First-principles data

Calculations on LiGaBr4 [Cmmm] with PBE0 yield a calculated direct band gap of 2.982 eV.
As measured, Si3N4 (c (cubic), Fd-3m) at ambient pressure has a band gap of 4.8 eV. With PBE0@PBE, we obtain for willemite-II trisilicon tetranitride [I-43d, cubic] (at 8 GPa) a calculated direct band gap of 6.532 eV.
Calculations on Hf2PbBaO6 [P4/mmm, tetragonal] with HSE03 yield a calculated direct band gap of 4.627 eV.
With PBEsol, we obtain for Si5Ge3 [P-43m] a calculated direct band gap of 0.387 eV.
As measured, unstrained AlN (wurtzite, P63mc) has a band gap of 6.2 eV (300 K, direct). With GW (G0W0 from PBE), we obtain for aluminium nitride (-3% biaxial strain in the (11-20) plane) a calculated direct band gap of 6.009 eV.
Calculations on Ga2ScPO7 [Cm, monoclinic] with GW (G0W0 from PBEsol) yield a calculated direct band gap of 6.520 eV.
In experiments on BaTiO3 (P4mm), the smallest direct gap is 3.13 eV (tetragonal, single crystal, 298 K, from k^2 extrapolation, optical absorption edge). With HSEsol, we obtain for tetragonal barium metatitanate [P4mm, tetragonal] a calculated direct band gap of 3.619 eV.
With PBE+D4, we obtain for InBP2 [R3m] (+2.4% biaxial strain in the (0001) plane, other dimensions held) (remark: doubtful: the gap is so narrow that the bands may be crossed or inverted) a calculated direct band gap of 0.064 eV.
Experimentally, SrSe (Fm-3m) has a smallest direct gap of 4.47 eV (NaCl type, single crystal, 2 K, direct gap at X point). With GW (G0W0 from PBEsol), we obtain for rock salt strontium monoselenide a calculated direct band gap of 4.209 eV.
Experimentally, SiO2 (P42/mnm) has an optical gap of 8.75 eV (single crystal, 290 K, optical absorption threshold). With GW (G0W0 from PBE), we obtain for high quartz (silicon(IV) oxide) a calculated direct band gap of 8.791 eV.
As measured, Al2GaN3 (alloy, P63mc) has a band gap of 4.87 eV (film, optical transmittance and reflectance). Calculations on Al2GaN3 [P63mc, hexagonal] with HSE06@PBE yield a calculated direct band gap of 4.564 eV.
Calculations on GeSi2N4 [Pm] (at 5 GPa) with GFN1-xTB (tight binding) yield a calculated direct band gap of 4.190 eV.
Calculations on ordered Sn0.5Ge0.5S [P21/m, monoclinic] (on the lattice of SnGeSe2) with rev-vdW-DF2 yield a calculated direct band gap of 1.276 eV.
When In0.5Al0.5N (alloy, wurtzite, P63mc) is measured, the optical gap is 2.56 eV (film, sputtered on sapphire, degenerate n-type 10^20-10^21 cm-3, Burstein-Moss shifted). Calculations on ordered In0.5Al0.5N [P3m1, trigonal] (at 5 GPa) with HSE06@PBE yield a calculated direct band gap of 2.155 eV.
Calculations on PbHfLaKO6 [F-43m, cubic] with r2SCAN yield a calculated direct band gap of 3.289 eV.
As measured, unstrained MgO (Fm-3m) has a band gap of 7.7 eV (approximate). With GW (G0W0 from PBE), we obtain for magnesium monoxide (-2.4% biaxial strain in the (111) plane) a calculated direct band gap of 7.282 eV.
Calculations on GaScY2O6 [R3, rhombohedral] with PBE0 yield a calculated direct band gap of 6.733 eV.
Measurements on HfS3 (monoclinic ZrSe3-type, P21/m) find a smallest direct gap of 2.3 eV (nanostructure, UV-vis-NIR absorption). With HSE06@PBE, we obtain for hafnium trisulphide [P21/m, monoclinic] a calculated direct band gap of 2.044 eV.
When ZnSe (F-43m) is measured, the band gap is 2.82 eV. With GW (G0W0 from PBEsol), we obtain for zinc monoselenide a calculated direct band gap of 2.058 eV.
Calculations on ZrSiC2 [P63mc, hexagonal] (+1.5% biaxial strain in the (0001) plane) with PBE yield a calculated direct band gap of 0.989 eV.
Calculations on ordered Cs0.5Rb0.5MgCl3 [P-6m2, hexagonal] (-3% biaxial strain in the (0001) plane, other dimensions held) with r2SCAN yield a calculated direct band gap of 5.961 eV.
With PBEsol, we obtain for LaBiSc2O6 [P-3m1] a calculated direct band gap of 2.128 eV.
With rev-vdW-DF2, we obtain for palladium thiophosphate [P-3m1, trigonal] (-3% uniaxial strain along [1-100]) a calculated direct band gap of 1.407 eV.
With HSE06@PBE, we obtain for ordered KCl0.5Br0.5 [R-3m, rhombohedral] a calculated direct band gap of 5.709 eV.